Computed values

ordered CdSe0.5S0.5 (P-4m2, tetragonal), +1% [100] uniaxial strain / DFT (LDA) / computed smallest valence-to-conduction band gap at the same k-point: 0.526 eV
Fe2NCl (C2, monoclinic) / DFT-PBEsol / total magnetic moment per atom: 0.83 μB per atom
MgLa2WO6 (R-3, rhombohedral), +3.6% biaxial strain parallel to (11-20), zero out-of-plane strain / DFT-r2SCAN / ⟨d_NN⟩: 2.127 Å / minimum first-shell coordination distance d_min of Mg: 2.111 Å / longest Mg–neighbour distance in the first coordination sphere: 2.165 Å
Mg2LaNi6Cu3 (P63/mmc, hexagonal) / DFT-PBE / enthalpy of formation: -0.22 eV/atom
kalsilite (KAlSiO4) (P63, hexagonal) / DFT-PBEsol / directionally averaged hole effective mass (harmonic mean): 2.017 m₀
AlB3N4 (P3m1, trigonal) / DFT-HSE06 / computed smallest valence-to-conduction band gap at the same k-point: 6.385 eV
CsPbI2Br (P4/mmm, tetragonal), at a pressure of 1 GPa / DFT-PBEsol / volume: 43.9 Å³/atom [experiment: CsPbI2Br (P21/m) at ambient pressure: volume = 48.16 Å³/atom (295 K, diffraction)]
AlAs (R-3m), on the lattice of AlSb / DFT-r2SCAN / D(E) averaged from about 0.2 eV below to about 0.2 eV above E_F: 0.522 states/eV per atom / average Fermi velocity: 11.25 10⁵ m/s
ordered PbGe0.6Si0.4 (Cm, monoclinic) / PET-MAD-S 1.6 (machine-learned potential) / shear modulus (VRH average): 21.63 GPa / Hill Young's modulus E_H: 56.18 GPa
HfNb3Si4 (Pm) / rev-vdW-DF2 / enthalpy of formation: -0.60 eV/atom
BeF2 (Fm-3m, cubic) / DFT-PBEsol / computed energy band gap: 6.28 eV
SrHfO3 (P4/mbm, tetragonal) / PET-MAD-S 1.6+D3(BJ) (machine-learned potential) / ΔE relative to Pnma: 14.36 meV/atom
Pb3SeO6 (Cmcm) / vdW-DF-C09 / computed energy band gap: 2.02 eV
cubic ReO3 / DFT-PBEsol / incompressibility: 259 GPa [experiment: bulk modulus = 211 GPa (from measured elastic constants)]
InSn (P63/mmc, hexagonal), -0.5% (11-20) biaxial strain / DFT-PBEsol / unit-cell parameter a: 4.390 Å / lattice constant c: 6.689 Å / D_calc: 6.904 g/cc / ⟨d_NN⟩: 3.043 Å / minimum first-shell coordination distance d_min of Sn: 3.043 Å / longest Sn–neighbour distance in the first coordination sphere: 3.044 Å
BaCo2CN (Fmmm, orthorhombic), +1.5% (001) biaxial strain / MACE-MPA-0 (machine-learned potential) / volume: 17.4 Å³/atom